First-principles data

CaZr4Te2Se6 in C2/m, (001) surface plane; r²SCAN; H adsorption energy (r2SCAN): 0.10 eV
cadmium oxyorthosilicate in P4/nmm; HSE06; formation energy per atom: -1.72 eV per atom
Rb2SnAs2Se6 in P-3, (0001) surface plane; r²SCAN+rVV10; depth of the conduction band minimum below the vacuum level in semilocal DFT: 2.98 eV; E_vac − E_VBM (semilocal DFT): 3.89 eV
Ba15LaCu8O24 in C2; r²SCAN+U (remark: the magnetic order is undecided); highest magnetic moment on any atom: 0.51 μB; magnetisation μ0M: 0.01 T
LaTe3 in Cmcm; r²SCAN+rVV10; G: 24 GPa; tensile modulus: 60 GPa
La3Al5O12 in Ia-3d, (110) surface plane; r²SCAN; valence band maximum below the vacuum level: 6.07 eV
Hf5Sn2C3 in R-3m, (01-18) surface; r²SCAN; specific surface energy: 1.96 J m⁻²
Sc3Ni2In4H in P-6; r²SCAN; density ρ: 6.80 g/cc; cohesive energy per atom: 3.88 eV per atom; density of states at the Fermi energy: 0.286 per eV per atom
ZnBe3Te4 in P-43m; r²SCAN+rVV10; volume per atom: 23.8 A^3/atom
monoclinic aluminium niobate, gap: HSE06; the Bethe-Salpeter equation (on r²SCAN's bands); lowest singlet exciton binding energy from the Bethe–Salpeter equation: 1.266 eV; energy offset ΔE of the lowest optically bright exciton from the lowest singlet state: 198 meV; offset above S1 of the lowest singlet exciton that is not optically dark: 55 meV; total oscillator strength of the first bright excitonic transition: 0.22 per nm³; oscillator strength f of the lowest-energy bright exciton, maximized over light polarization: 0.7 per nm³; ΔEST: 324.9 meV
InB3O6 in R3; r²SCAN; volume per atom: 8.3 A^3/atom
Bi7ScTi16O44 in P1; r²SCANh; formation energy per atom: -2.85 eV per atom
ZrTi3In2N2 in P3m1; r²SCANh; calculated band-gap energy: 0.00 eV
PaFeSb2 in P4/nmm; r²SCAN+rVV10; formation energy per atom: -0.41 eV per atom
indium(III) nitride, (10-10) surface plane; r²SCAN+rVV10; valence band maximum below the vacuum level: 5.27 eV
Cu3GaTe4 in Pmn2_1; r²SCAN+rVV10; G: 16 GPa; tensile modulus: 44 GPa
NiRh4Ge2 in Pnma; r²SCAN; G: 71 GPa; tensile modulus: 191 GPa
MgBeSi2P4 in I-4; r²SCAN+rVV10; K0: 90 GPa
SbS2 in C2/m, (001) surface plane; HSE06, as a correction to r²SCAN+rVV10; ionization energy I from DFT-HSE06: 5.40 eV; E_vac − EC (HSE06): 3.77 eV
Dy2Cu2Sn in P4/mbm; r²SCAN; K0: 83 GPa
Ni7Cu3 in C2/m; r²SCAN; net magnetization: 0.40 μB/atom [measured: Cu0.3Ni0.7 (alloy): saturation moment per atom = 0.17 μB (150 K, 23.4 nm thick film, at 4.5 kOe, polarized neutron reflectometry)]
α-dibismuth trimolybdenum dodecaoxide; HSE06; volume per atom: 14.6 A^3/atom [measured: volume = 14.13 Å³/atom (296 K, diffraction)]
Ba4Pt3O9 in P1; HSE06; volume per atom: 15.8 A^3/atom
B2 CoGa in Pm-3m, (110) surface plane, slab: large; learned potential, on a structure that it relaxed and DFT didn't; MLIP adsorption energy of N (MLIP-relaxed structure, no DFT relaxation): 0.52 eV; MLIP adsorption energy of O (MLIP-relaxed structure, no DFT relaxation): 0.23 eV; E_ads(N) − E_ads(O) from an MLIP (MLIP-relaxed structure, no DFT relaxation): 0.297 eV